Computed values

Crystal & Space group & System & Functional & Remark & Volume [Å^3/atom] & experimental value \\
\hline
neighborite (sodium magnesium fluoride) & - & - & DFT-r2SCAN & - & 11.1 & volume = 11.25 Å³/atom (250 K, diffraction) \\
Al$_3$Ga$_2$In$_3$N$_8$ & P3m1, No. 156 & - & DFT-PBE & - & 12.9 & - \\
Pd$_2$S$_2$SeTe & Pc, No. 7 & uniaxial strain ε = +2.4% along [001] & DFT-PBEsol & doubtful: it relaxed to a cell whose proportions differ from the given one's by over 8% & 21.4 & - \\
MgO$_3$Zn$_2$ & P3m1, No. 156 & ordered P3m1 structure with 33% unlike-atom pairs & MACE-MPA-0+D3(BJ) (machine-learned potential) & - & 12.0 & - \\
HfS$_2$SeTeZr & Pm, No. 6 & (001)-plane biaxial strain: -3.6% & PBE+D3(BJ) & - & 23.3 & - \\
WSe3 & P4/mbm & +0.75% biaxial strain in the (001) plane & PBE+D3(BJ) & - & 33.9 & - \\
Ba2TiPbO6 & P4/mmm & at 16 GPa & DFT-PBEsol & - & 13.0 & - \\
CeYCo$_{4}$Si$_{4}$ & C2/m & -2% (001) biaxial strain & DFT (LDA) & - & 13.8 & - \\
AuBiCl$_4$ & Cmmm, No. 65 & - & PET-MAD-S 1.6+D3(BJ) (machine-learned potential) & - & 28.8 & - \\
MoN$_2$W & Pmma, No. 51 & - & DFT-PBEsol & doubtful: the cells may differ in a second way, such as a distortion that only some of them made, so their differences needn't come from the stated change & 9.9 & - \\
C$_4$Si$_3$Sn & P$\bar{4}$3m, No. 215 & uniaxial strain ε = -2.4% along [111] & DFT-r2SCAN & - & 11.4 & - \\
LaLiP$_2$Pb & Pmmm, No. 47 & (001)-plane biaxial strain: -1.5% & vdW-DF-cx & - & 21.3 & - \\
IrRuSi$_4$ & R$\bar{3}$m, No. 166 & - & optB86b-vdW & doubtful: it relaxed to a cell whose proportions differ from the given one's by over 8% & 15.2 & - \\
cubic Laves phase Ir$_2$Sr & - & (001)-plane biaxial strain: -1% & DFT-PBEsol & - & 18.5 & - \\
Mo2 Re1 S8 Ti1 & P3m1 & - & PBE+D3(BJ) & - & 17.4 & - \\
CuAu-ordered AsGa$_2$P & P$\bar{4}$m2, No. 115 & - & r2SCAN+rVV10 & - & 21.3 & - \\